## paramelaconite (Cu4O3)
DFT-r2SCAN results
maximum local magnetic moment: 0.57 Bohr magnetons
volume magnetization μ0M: 0.00 T
E(lowest non-FM order) − E(FM): -30 meV per magnetic atom
observed: ordered moment = 0.46 μB (single crystal, for Cu, single-crystal neutron diffraction)